Simulation summary

MACE-MPA-0 (machine-learned potential) run on Hf3TiMo4N4 (I4mm) finished: mean atomic volume = 12.9 Å³ per atom
r²SCAN run on Mo₂NbV (No. 225) finished: mean atomic volume = 15.5 Å³ per atom
PET-OMat-S (machine-learned potential) run on FeCu2Al4 (Fmmm) finished: mean atomic volume = 14.1 Å³ per atom
PBEsol run on AuFe₂Pd₃ (No. 123) finished: mean atomic volume = 14.1 Å³ per atom
r²SCAN run on YAuGe (Cmcm) finished: mean atomic volume = 21.3 Å³ per atom; vs experiment: YAuGe (P63mc): volume = 20.52 Å³/atom (diffraction)
PBEsol run on Lu₃MgRh₃Zn₂ (No. 38) finished: mean atomic volume = 18.1 Å³ per atom
HSE06 run on Ir₈Pt (No. 12) finished: mean atomic volume = 14.1 Å³ per atom
LDA run on PbSe₂Zn (No. 123) finished: mean atomic volume = 23.3 Å³ per atom
PBEsol run on Co₂V (No. 12) finished: mean atomic volume = 10.9 Å³ per atom
PBEsol run on O₄SrTe (No. 13) finished: mean atomic volume = 14.5 Å³ per atom; vs experiment: O4SrTe (Pbcn): volume = 15.40 Å³/atom (295 K, diffraction)
r²SCAN run on ordered Al₀.₇₅In₀.₂₅P₀.₂₅As₀.₂₅Sb₀.₅ (No. 38) finished: mean atomic volume = 26.7 Å³ per atom
PBEsol run on ordered Sr₀.₂₅Ca₀.₇₅PdAg (No. 25) finished: mean atomic volume = 19.9 Å³ per atom
TPSS run on Al₂BCu₄InS₈ (No. 5) finished: mean atomic volume = 18.2 Å³ per atom
EAM (force field) run on Co5NiPt2 (Amm2) finished: mean atomic volume = 11.8 Å³ per atom
EAM (force field) run on Al₅Co₂ (No. 166) (remark: doubtful: it relaxed to a cell whose proportions differ from the given one's by over 8%) finished: mean atomic volume = 15.0 Å³ per atom; vs experiment: Al5Co2 (P63/mmc): volume = 13.67 Å³/atom (diffraction)
LDA run on Na2BrCl (P4/mmm) finished: mean atomic volume = 22.8 Å³ per atom
PBEsol run on Mg₂N₃Ta (No. 15) finished: mean atomic volume = 12.2 Å³ per atom
PBEsol run on AuCdIn (No. 216) finished: mean atomic volume = 22.6 Å³ per atom
PBEsol run on Ir₃Nb (No. 166) finished: mean atomic volume = 14.6 Å³ per atom; vs experiment: Ir3Nb (Pm-3m): volume = 14.72 Å³/atom (diffraction)
PET-MAD-S 1.6 (machine-learned potential) run on Hg₄Mg₂SSe₅ (No. 1) finished: mean atomic volume = 28.0 Å³ per atom
r²SCAN run on CCsN₅O₂ (No. 9) finished: mean atomic volume = 16.7 Å³ per atom
mBEEF run on Ca3PBr3 (Pm-3m) finished: mean atomic volume = 29.7 Å³ per atom
PET-OMat-S (machine-learned potential) run on Ag₈Y (No. 139) finished: mean atomic volume = 19.1 Å³ per atom
PET-MAD-S 1.6 (machine-learned potential) run on β-SiZr (No. 63) finished: mean atomic volume = 17.7 Å³ per atom; vs experiment: volume = 17.49 Å³/atom (diffraction)
PET-OMAD-S (machine-learned potential) run on CaLaPtSi (Pm) finished: mean atomic volume = 24.3 Å³ per atom
PBEsol run on VCr5 (Cmmm) finished: mean atomic volume = 11.4 Å³ per atom
MACE-MPA-0 (machine-learned potential) run on GaInN₄SnZn (No. 6) finished: mean atomic volume = 13.9 Å³ per atom
PBEsol run on ordered Cs₁.₅K₀.₅S (No. 115) finished: mean atomic volume = 40.8 Å³ per atom
PET-OMat-S (machine-learned potential) run on AgBr₃Cl₃CsRu (No. 1) finished: mean atomic volume = 36.3 Å³ per atom
MACE-MPA-0 (machine-learned potential) run on AuCu₂La (No. 160) finished: mean atomic volume = 20.7 Å³ per atom
PBEsol run on MnSe₃Sn₄Te₂ (No. 8) finished: mean atomic volume = 26.8 Å³ per atom
r²SCAN run on ordered LiSi₁.₅Ge₀.₅As₃ (No. 1) finished: mean atomic volume = 21.9 Å³ per atom